DFT results

Q: What does PET-OMAD-S (machine-learned potential) give for MgAl2O4 in Cmcm?
A: The atomic volume is 8.6 Å3/atom.
In experiments on MgAl2O4 (Fd-3m), the volume is 9.87 Å³/atom (diffraction).

Q: What does vdW-DF3-opt2 give for Sn3Ge5 in I-42m?
A: The atomic volume is 22.3 Å3/atom.

Task: estimate the EAM (force field) result for intermetallic WMo2 in Cmcm, orthorhombic.
Answer: atomic volume 15.8 Å3/atom

Q: What does r2SCAN give for Si2GeSn in P3m1 (at 1.5 GPa)?
A: The atomic volume is 23.6 Å3/atom.